Calculated properties

HISS run on cadmium hafnium nitride CdHfN₂ in P3m1, trigonal finished: bulk modulus = 194 GPa
PBEsol run on magnesium iron fluoride MgFeF₆ in R-3, rhombohedral (remark: doubtful: the average over energy may be far from the value at the Fermi level itself, and can even change the other way) finished: density of states within about 0.2 eV of the Fermi level = 0.572 states/eV per atom
rMS-RPBEl run on NaLiHgSiSe₄ in I-4, tetragonal finished: hole mass (harmonic mean over directions) = 1.346 m_e
r2SCAN-L run on V₂SiSb₃ in P-4m2, tetragonal finished: density of states within about 0.2 eV of the Fermi level = 0.525 states/eV per atom
PBEsol run on Sc3PdN in I4/mcm finished: formation energy = -1.20 eV per atom
PBEsol run on intermetallic Ba₂Ag₆AlGa₃ in P-6m2, hexagonal finished: formation energy = -0.23 eV per atom
r2SCAN+SOC run on intermetallic Lu₂Zr₂Ag in I4/mmm, tetragonal finished: density of states within about 0.2 eV of the Fermi level = 1.222 states/eV per atom
PET-OMat-S (machine-learned potential) run on Co4PtNi in P6/mmm, at 9 GPa finished: volume = 11.4 Å³ per atom
PBEsol run on potassium copper carbide KCuC₂ in P4₂/mmc, tetragonal finished: lowest optical phonon at the zone centre (negative if imaginary) = 43.03 cm⁻¹
B3LYP+SOC run on Cs₂KNaOI₂ in Immm, orthorhombic finished: computed smallest direct gap = 3.142 eV
r²SCAN run on ordered Mg₀.₈Zn₀.₂S in I-4m2, tetragonal finished: hole mass (harmonic mean over directions) = 0.822 m_e
HSE12 run on potassium scandium chloride K₃ScCl₆ in R-3, rhombohedral finished: lowest optical phonon at the zone centre (negative if imaginary) = 54.46 cm⁻¹
PET-OMat-S (machine-learned potential) run on lead cadmium tin antimonide PbCdSn₂Sb₄ in I-4, tetragonal finished: lowest optical phonon at the zone centre (negative if imaginary) = 19.71 cm⁻¹
rVV10 run on C2H2O4 in P21/c, at 4 GPa finished: volume = 8.2 Å³ per atom [measured: C2H2O4 (P21/c) at ambient pressure: volume = 9.81 Å³/atom (298 K, diffraction)]
PBEsol run on AuSn2 in Pnnm, +4.5% biaxial strain in the (010) plane, other dimensions held (remark: without LO-TO splitting) finished: highest zone-center phonon frequency = 139 cm⁻¹
BEEF-vdW run on aluminum niobium oxide AlNbO₄ in F-43m, cubic finished: mean electron effective mass = 0.70 electron masses
WC run on intermetallic LaNiCu₂ in R3m, rhombohedral finished: volume = 17.2 Å³ per atom
r²SCAN run on cesium gold bromide Cs₂AuBr in P4/mmm, tetragonal (remark: without LO-TO splitting) finished: highest zone-center phonon frequency = 79 cm⁻¹
HSE06 run on intermetallic LaCuZnGa₂ in I-4m2, tetragonal finished: volume = 19.3 Å³ per atom
PET-OMAD-S (machine-learned potential) run on silver zinc indium sulfide AgZnInS₃ in Cm, monoclinic finished: bulk modulus = 65 GPa
PBEsol run on Ga₂AlBP₄ in P3m1, trigonal, +3% equibiaxial strain in (10-10), other strain components zero finished: lowest optical phonon at the zone centre (negative if imaginary) = 71.62 cm⁻¹
HSE06 run on Sc2CoPd in P4/mmm finished: formation energy = -0.82 eV per atom
r²SCAN run on niobium nickel germanide NbNiGe in P6₃mc, hexagonal, lattice parameters set to ZrNiGe values finished: computed band gap = 0.00 eV
rVV10 run on WTlOI₃Br in Cm, monoclinic finished: density of states within about 0.4 eV of the Fermi level = 0.555 states/eV per atom, shear modulus (Hill average) = 18.10 GPa, Young's modulus (Hill average) = 45.52 GPa, highest zone-centre vibration of the computed cell = 429.0 cm⁻¹, energy of mixing from WTlOBr4 and WTlOI4 in the C2/m structure = 0.718 meV/atom, Poisson's ratio (Hill average) = 0.258